| Formula | Space group | measured | Theory | Result |
|---|---|---|---|---|
| orthorhombic WO$_{3}$ (tungstia) | Pbcn | WO3 (P21/c): volume 13.24 Å³/atom (diffraction) | MACE-MPA-0 (machine-learned potential) | V/N 14.4 Å3/atom |
| monoclinic ScBiSe$_{3}$ | P2$_{1}$/m | - | HSE06 | lowest optical phonon frequency at Γ (imaginary shown as negative) 37.15 cm-1 |